{"formula": "Ti₃CN₂", "sg": "P2₁/m", "case": "-3% biaxial strain in the (001) plane, other dimensions held", "xc": "GFN1-xTB (tight binding)", "E(ε) − E(0) [meV atom⁻¹]": 31.09, "avg. in-plane stress (+ = tension) [GPa]": -19.67}
{"formula": "indium aluminum phosphide InAl₅P₆", "sg": "Pmm2", "xc": "DFT (r2SCAN)", "hole effective mass (harmonic mean over directions) [m0]": 0.460, "isotropic shear modulus μ (Hill approximation) [GPa]": 48.27, "VRH Young's modulus [GPa]": 122.1, "polycrystalline Poisson's ratio ν (Hill average)": 0.265, "empirical Vickers hardness estimate [GPa]": 7.289}
{"formula": "GaAlP2", "sg": "R3m", "case": "+3% uniaxial strain along [1-100]", "xc": "DFT (PBE)", "hole effective mass (harmonic mean over directions) [m0]": 0.266, "E(ε) − E(0) [meV atom⁻¹]": 7.261, "longitudinal stress in uniaxial tension (+) or compression (−) [GPa]": 3.777}
{"formula": "palladium disulfide (PdS₂)", "sg": "P3̄m1", "observed": "PdS2 (Pbca): band gap = 0.7 eV", "xc": "SCAN", "computed energy band gap [eV]": 0.00}
{"formula": "phenacite-type trigermanium tetranitride", "xc": "HSE06@PBE", "computed minimum vertical band gap [eV]": 3.609}
{"formula": "tungsten oxide W₃O₈", "sg": "Cmmm", "case": "+1.5% biaxial strain in the (001) plane", "xc": "CHGNet 0.3.0 (machine-learned potential)", "E(ε) − E(0) [meV atom⁻¹]": 9.422, "avg. in-plane stress (+ = tension) [GPa]": 8.186}
{"formula": "Cd2Hg2SeTe3", "sg": "Pm", "xc": "Stillinger-Weber (force field)", "isotropic shear modulus μ (Hill approximation) [GPa]": 18.18, "VRH Young's modulus [GPa]": 48.00}
{"formula": "titanium vanadium silicide Ti₃VSi₈", "sg": "C222", "case": "-2% biaxial strain in the (001) plane", "xc": "DFT-LDA", "density of states N(E) averaged over approximately EF ± 0.4 eV [states/eV per atom]": 0.282}
{"formula": "orthorhombic-I hafnium(IV) oxide", "sg": "Pbca", "case": "+1.6% biaxial strain in the (100) plane", "observed": "unstrained HfO2 (Pbca): volume = 11.04 Å³/atom (diffraction)", "xc": "SevenNet-0 (machine-learned potential)", "atomic volume [Å3/atom]": 11.9}
{"formula": "diindium pentatelluride (In₂Te₅)", "sg": "I4/m", "xc": "rev-vdW-DF2", "bulk modulus B [GPa]": 20}
{"formula": "ordered Ge₀.₅Sn₀.₅PbC", "sg": "P3m1", "xc": "rSCAN", "density of states N(E) averaged over approximately EF ± 0.2 eV [states/eV per atom]": 0.195}
{"formula": "potassium bismuth chloride KBiCl₄", "case": "2D sheet", "xc": "HSEsol", "computed minimum vertical band gap [eV]": 3.797}
{"formula": "indium monoantimonide-I", "observed": "Knoop hardness = 2.16 GPa, longitudinal speed of sound = 3.7 km/s, transverse speed of sound = 1.91 km/s (293 K), Debye temperature = 202 K", "xc": "DFT (r2SCAN)", "empirical Vickers hardness estimate [GPa]": 3.345, "polycrystalline P-wave velocity [km/s]": 3.601, "polycrystalline transverse sound velocity [km/s]": 1.993, "ΘD (elastic) [K]": 201.7}
{"formula": "ordered W₀.₅Mo₁.₅N", "sg": "Cm", "xc": "DFT (r2SCAN)", "atomic volume [Å3/atom]": 12.1}
{"formula": "ordered Hf₀.₂₅Zr₀.₇₅O₂", "sg": "I4̄2m", "case": "+1.5% uniaxial strain along [001]", "xc": "DFT (PBE)", "remark": "doubtful", "hole effective mass (harmonic mean over directions) [m0]": 1.314}
{"formula": "ordered Mg₀.₂₅Zn₀.₇₅O", "sg": "Cm", "case": "-4.5% biaxial strain in the (100) plane", "xc": "DFT (PBE)", "remark": "doubtful", "E(ε) − E(0) [meV atom⁻¹]": 34.19}
{"formula": "ZrIr4Hg", "sg": "F-43m", "case": "on the lattice of ZrIr4In", "xc": "DFT (PBE)", "density of states N(E) averaged over approximately EF ± 0.2 eV [states/eV per atom]": 0.900}
{"formula": "SnSi2", "sg": "Fm-3m", "xc": "PW91", "atomic volume [Å3/atom]": 23.7}
{"formula": "ordered Hf₀.₂₅Ti₀.₇₅O₂", "sg": "Cmmm", "case": "-1.5% biaxial strain in the (100) plane", "xc": "DFT (PBEsol)", "remark": "doubtful", "average electron effective mass [m0]": 0.82}
{"formula": "hcp elemental rhodium", "sg": "P6₃/mmc", "case": "at 1.5 GPa", "xc": "PET-OMat-S (machine-learned potential)", "lowest optical-branch frequency at the BZ center (negative for an imaginary mode) [cm⁻¹]": 131.1}
{"formula": "GdFeO3-type monostrontium ruthenate", "case": "+2.4% biaxial strain in the (100) plane", "observed": "unstrained SrRuO3 (Pnma): band gap = 0 eV (a metal, no gap)", "xc": "WC", "computed energy band gap [eV]": 0.00}
{"formula": "KHgAs₃O₆", "sg": "R3", "xc": "DFT (PBEsol)", "formation energy [eV atom⁻¹]": -1.17}
{"formula": "Sn", "sg": "Pm-3m", "xc": "DFT (PBE)", "remark": "doubtful", "density of states N(E) averaged over approximately EF ± 0.2 eV [states/eV per atom]": 0.597, "⟨vF⟩ [10⁵ m/s]": 13.07}
{"formula": "tantalum vanadium oxide Ta₃VO₁₀", "sg": "Pm", "case": "-1.5% biaxial strain in the (100) plane", "xc": "PET-MAD-S 1.6 (machine-learned potential)", "atomic volume [Å3/atom]": 13.1}
{"formula": "Ti₄C₃N", "sg": "Pm3̄m", "case": "-1.5% uniaxial strain along [001]", "xc": "DFT-LDA", "density of states N(E) averaged over approximately EF ± 0.2 eV [states/eV per atom]": 0.215, "E(ε) − E(0) [meV atom⁻¹]": 4.030, "longitudinal stress in uniaxial tension (+) or compression (−) [GPa]": -9.286}
{"formula": "tin platinum sulfide SnPtS₄", "case": "2D sheet", "xc": "hybrid DFT (HSE06)", "E_vac − E_CBM [eV]": 4.64}
{"formula": "intermetallic Mg₁₄VGa", "sg": "Amm2", "xc": "DFT (r2SCAN)", "remark": "doubtful: it includes the strain energy of another functional's geometry", "formation energy [eV atom⁻¹]": 0.03}
{"formula": "SrCaTi2O6", "sg": "I-42m", "xc": "DFT (r2SCAN)", "remark": "doubtful", "hole effective mass (harmonic mean over directions) [m0]": 1.794}
{"formula": "MgZnSe2", "sg": "R3m", "xc": "revPBE", "formation energy [eV atom⁻¹]": -0.97}
{"formula": "titanium(IV) oxide (TiO₂)", "sg": "Pca2₁", "case": "on the lattice of HfO2", "observed": "unstrained TiO2 (anatase, I41/amd): smallest direct gap = 3.98 eV (experiment quoted from earlier work)", "xc": "hybrid DFT (HSE06)", "computed minimum vertical band gap [eV]": 3.422}
{"formula": "Ba₂CoSe₂O₆Cl₂", "sg": "Pnnm", "case": "-1.5% uniaxial strain along [010]", "xc": "DFT (PBEsol)", "longest center-to-vertex distance in the Co coordination polyhedron [Å]": 2.035, "strain averaged over the two transverse directions [%]": 0.513}
{"formula": "ErFeCo3B", "sg": "P6/mmm", "xc": "DFT (PBE)", "atomic volume [Å3/atom]": 12.3}